How well do first-principles methods describe CHCuN7 (P212121)?

Volume
- calculated, r2SCAN+rVV10: 11.75 Å³/atom
- expt.: 12.24 Å³/atom (293 K, diffraction)
- expt.: 12.15 Å³/atom (173 K, diffraction)